Formula & Space group & Functional & Volume [Å³ per atom] & experiment \\
\hline
uranium disilicide & Cmmm, #65 & PET-OMat-S (machine-learned potential) & 16.5 & USi2 (P6/mmm): volume 20.08 Å³/atom (diffraction) \\
CuCoO4 & I41md, #109 & HSE06 & 8.9 & - \\